Simulation summary

O₂Si in #182, ε = +2.4% along [0001], all other strain components zero
functional: r2SCAN
calculated minimum direct energy gap: 6.156 eV
experiment: unstrained O2Si (P42/mnm): optical gap 8.75 eV (single crystal, 290 K, optical absorption threshold)

SeZn, strained +3.38% in shear between [110] and [001]
functional: PBEsol+D3(BJ)
elastic strain energy: 3.128 meV atom⁻¹
shear stress: 1.369 GPa

In3Al3NP5 in P3m1, at 3 GPa
functional: PBEsol
average volume per atom: 20.4 Å^3/atom

Al₄NbZr in #216
functional: optB86b-vdW
lowest optical-branch frequency at the BZ center (negative for an imaginary mode): 140.8 cm⁻¹

MoIr3 in P63/mmc
functional: PET-OMat-S (machine-learned potential)
average volume per atom: 14.6 Å^3/atom
experiment: volume 14.29 Å³/atom (diffraction)

CoSiTa₄ in #97, -1.6% [110] uniaxial strain
functional: r2SCAN
average Poisson strain: 0.459 %

F₆RbTa in #225, ε = +2% along [001], all other strain components zero
functional: HSE06+BSE
lowest direct exciton binding energy: 4.941 eV
energy of the lowest optically active exciton: 5.117 eV
n(589 nm) with excitonic effects: 1.385

SrZnB2O5 in C2
functional: SevenNet-0+D3(BJ) (machine-learned potential)
B0: 60 GPa

cyclohexaselenium (Se), at a pressure of 2 GPa
functional: vdW-DF3-opt2
lowest optical-branch frequency at the BZ center (negative for an imaginary mode): 95.45 cm⁻¹

Ga₃PtY₂ in #8
functional: PET-OMAD-S (machine-learned potential)
formation energy per atom: -0.92 eV atom⁻¹

Al₆Ge₂Ru in #189
functional: HSE06
electronic DOS in a window of about ±0.2 eV centered on the Fermi energy: 0.216 states/eV per atom

AgBa₂LuO₄ in #123, keeping the Ba₂ScAgO₄ lattice
functional: r2SCAN
remark: without LO-TO splitting
highest-frequency Γ mode without LO–TO splitting: 709 cm⁻¹